Computed values

demicheleite-(Br) (bismuth sulfide bromide), biaxial ε∥ = +1.5%, (100) plane | PBE+D3 (remark: doubtful) | hole conductivity effective mass (directional harmonic mean): 0.974 m₀
Ga2TeSe in P-6m2, P-6m2 order with 5% unlike pairs | r2SCAN+rVV10 (remark: doubtful: it includes the strain energy of another functional's geometry) | energy relative to the P6̄m2 ordering with 30% unlike pairs: 0.069 meV atom⁻¹
Ge3 Si2 Sn1 in No. 44, (001)-plane biaxial strain: +2.4%, cell clamped out of plane | DFT-PBE | elastic strain energy: 11.88 meV atom⁻¹ | average in-plane stress (σxx + σyy)/2 (tensile > 0): 3.133 GPa
MgTiO₃ (magnesium metatitanate) in No. 160 | PBEsol+U | mean atomic volume: 11.7 Å3/atom; vs experiment: MgTiO3 (R-3): volume 10.26 Å³/atom (diffraction)
Mo1 S2 Se2 W1 in No. 156, biaxial ε∥ = +1%, (0001) plane | CHGNet 0.3.0+D3(BJ) (machine-learned potential) | elastic strain energy: 2.343 meV atom⁻¹ | average in-plane stress (σxx + σyy)/2 (tensile > 0): 2.001 GPa
Ca2 O8 Te1 W1 in No. 82, biaxial ε∥ = -3%, (100) plane | HSE06@PBE | calculated energy band gap: 4.66 eV
MnPS₃ (manganese phosphorus trisulfide) in No. 12, [010] axis strained uniaxially by +2.25% | r2SCAN+rVV10 | d_max from S to its first coordination shell: 2.031 angstrom | average lateral strain: -0.463 %
O6 Pb2 S1 Se1 in No. 6 | DFT-PBEsol | mean atomic volume: 15.0 Å3/atom
Nb1 Pt2 Y1 in No. 38 | DFT-PBEsol | formation energy per atom: -0.74 eV atom⁻¹
Cs2TlBiBr6 in Fm-3m | SevenNet-l3i5+D3(BJ) (machine-learned potential) | mean atomic volume: 42.1 Å3/atom
SnS (tin(II) sulfide), 2D sheet | GLLB-SC (remark: doubtful) | CBM effective mass: 0.17 m₀
F2 Fe1 O2 Sb1 in No. 15, pressurized to 8 GPa | DFT-PBEsol (remark: doubtful: the result may have an error that comes from the set-up or the analysis) | highest spin moment of any atom: 3.641 μB